First-principles data

Within PBE, AgLiNbO₆Ta [No. 146] (uniaxial strain ε = -1% along [0001]) is found to have an energy relative to the unstrained structure of 0.691 meV per atom and a σ (uniaxial, tension positive) of -1.622 GPa. BrCl₅Na₆ [No. 65] (-1.5% (010) biaxial strain) was studied in SevenNet-l3i5 (machine-learned potential), where its V/N equals 23 Å³ per atom. Within PBE, BiKO₆Sn₂ [No. 38] (uniaxial strain ε = -1% along [010]) is found to have an average electron effective mass of 0.31 mₑ. Within r²SCAN+D3(BJ), GeSe₈Si₂Sn [No. 44] is found to have a computed VBM–CBM gap of 0.0 eV. Within HSE06@PBE, elpasolite cesium lithium lanthanum chloride (under an applied pressure of 3 GPa) (remark: doubtful: the result may have an error that comes from the set-up or the analysis) is found to have a computed minimum direct band gap of 8.450 eV. Within revTPSS, N₂TaW [No. 123] is found to have an enthalpy of formation of -0.3 eV per atom. AgF₁₂LiSb₂ [No. 166] (under an applied pressure of 5 GPa) was studied in PBEsol, where its computed VBM–CBM gap equals 1.6 eV. Al₂GaP₃ [No. 156] was studied in PBEsol, where its enthalpy of formation equals -0.5 eV per atom. Within r²SCAN, S₂SnSr [No. 14] is found to have an enthalpy of formation of -1.5 eV per atom. Within r²SCAN, aluminum orthotantalate (AlTaO₄) [No. 36] (+6.75% [001]/[010] shear strain) (remark: doubtful) is found to have a hole effective mass m_h* harmonically averaged over directions of 1.383 mₑ. NaH [Fm-3m] (-0.75% biaxial strain in the (001) plane) was studied in PBEsol, where its V/N equals 14 Å³ per atom. As measured, unstrained NaH (Fm-3m) has a volume of 14.53 Å³/atom (diffraction). indium metal (In) [No. 166] was studied in r²SCAN, where its V/N equals 27 Å³ per atom. When In (I4/mmm) is measured, the volume is 26.02 Å³/atom (diffraction).